Computed values

formula; symmetry; system; functional; remark; result; measured
NiCoSi2; Pmc21; neutral missing silicon atom (next to 4 Co, 2 Ni and 2 Si), 32-atom supercell, elemental reference states; PBE; doubtful: it includes the strain energy of another functional's geometry; formation enthalpy 2.8 eV; -
BiSbS3; P-1; neutral missing antimony atom, 30-atom supercell, elemental reference states; PBE+D3(BJ); -; formation enthalpy 2.7 eV; -
ordered GeS0.25Se0.25Te0.5; Pm; 2D slab, 2-layer; HSE06@PBE; doubtful; ionization energy 4.8 eV; -
yttrium orthoaluminate; R-3c; (11-20) surface plane, 10.5 Å slab; HSE06@PBE; -; ionization energy 7.8 eV; -
SnCuAg2; P21/m; (010) surface plane, 7.0 Å slab; PBE; -; D(E) averaged from about 0.2 eV below to about 0.2 eV above E_F 0.372 states/eV per atom; -
NiCoSi4; I41/amd; (110) surface plane, 7.6 Å slab; r2SCAN; -; D(E) averaged from about 0.2 eV below to about 0.2 eV above E_F 0.358 states/eV per atom; -
CuZrSiAs; P4/nmm; (100) surface plane, 7.3 Å slab; PBE; doubtful: it includes the strain energy of another functional's geometry; surface energy σ 1.6 J/m²; -
HfNb2O6; P42/mnm; (001) surface plane, 17.9 Å slab; SevenNet-0 (machine-learned potential); -; surface energy σ 1.0 J/m²; -
Cr3Si-type HgTi3; -; neutral missing mercury atom, periodic cell with 32 atoms; PBE; -; D(E) averaged from about 0.4 eV below to about 0.4 eV above E_F 1.259 states/eV per atom; -
Sb6STe8; C2/m; 2D slab, 1-layer-thick film; PET-OMat-S+D3(BJ) (machine-learned potential); -; cleavage energy 0.4 J/m²; -
InB2P3; Imm2; (100) surface plane, 3.4 Å slab; PBEsol; -; electron affinity χ 4.0 eV; -
Al7P2As2Sb3; Cm; -; PBEsol; -; "unit-cell edge length a 7.131 Å; b-axis length 4.117 Å; lattice constant c 23.76 Å"; -
ordered BiSbSe1.5Te1.5; Cm; -; PET-MAD-S 1.6 (machine-learned potential); -; bulk modulus K 18 GPa; -
ordered InP0.8As0.2; R3m; (11-20) surface plane, 4.2 Å slab; PBE; -; ionization energy 5.3 eV; -
NiTaSi2; Pmn21; (100) surface plane, 6.1 Å slab; PBEsol; -; D(E) averaged from about 0.2 eV below to about 0.2 eV above E_F 0.558 states/eV per atom; -
ordered Mg0.25Cd0.25Zn0.5O; Amm2; -; HSEsol; -; computed band gap 2.1 eV; -
SrLiB3S6; Cc; -; PBE0; -; computed band gap 4.7 eV; -
ordered Mg0.25Zn0.75O; P3m1; manganese substituting for zinc (site 3 of 3), 1 out of 12; HSE06; -; "computed widest DOS gap near the Fermi level E_F 1.938 eV; computed highest occupied to lowest unoccupied eigenvalue gap 1.938 eV; total spin moment per cell 5 μ_B; highest spin magnetic moment among all atomic sites 4.498 μ_B"; Mg0.25Zn0.75O (alloy, wurtzite, P63mc): band gap = 3.8 eV (film, 300 K, optical absorption)
Ni6AlBi; P4/mmm; -; PBE; doubtful; D(E) averaged from about 0.4 eV below to about 0.4 eV above E_F 0.671 states/eV per atom; -
Bi2TeSSe; -; sheet; HSE06; doubtful; electron affinity χ 4.9 eV; -
PdNiGeSi; Pmn21; (010) surface, 17.2 Å film; PBE; -; "mean nearest-neighbour distance 2.386 Å; geometric slab thickness excluding atomic radii 16.27 Å; shortest interatomic distance 2.288 Å"; -
β-Si3N4; P63/m; (0001) surface, 5.8 Å film; revPBE+D3; -; ionization energy 6.0 eV; -
SnPbCl4; Pmn21; -; PBEsol; doubtful: it includes the strain energy of another functional's geometry; formation energy -1.1 eV per atom; -
BaCdO2; P4/mmm; -; MACE-MPA-0 (machine-learned potential); -; atomic volume 18 Å^3/atom; BaCdO2 (Pnma): volume = 16.86 Å³/atom (diffraction)